At the r2SCAN+D3(BJ) level, ZrTa$_2$NbN$_4$ (P$\bar{6}$m2, #187) shows a mean atomic volume of 10.8 A^3/atom.

At the HSE level, Mg$_2$AgInS$_4$ (Cm, #8) shows a mean atomic volume of 23.6 A^3/atom.

According to PET-OMat-S (machine-learned potential), Fe$_3$CoPtNi (P4mm, #99) has a mean atomic volume of 12.3 A^3/atom.

Measurements on WIr (Pmma) find a volume of 14.78 Å³/atom (diffraction). According to GGA-PBEsol, B19 WIr (Pmma) has a mean atomic volume of 14.7 A^3/atom.

According to GGA-PBEsol, GePtO$_4$ (Cmmm, #65) has a mean atomic volume of 10.2 A^3/atom.

According to GGA-PBEsol, CaGa$_3$Al (I4mm, #107) has a mean atomic volume of 20.3 A^3/atom.

At the HSE level, Rb$_2$NaIrCl$_6$ (P$\bar{3}$m1, #164) shows a mean atomic volume of 29.9 A^3/atom.

According to GGA-PBEsol, BaSr2PbO5 (P-42m) has a mean atomic volume of 19.1 A^3/atom.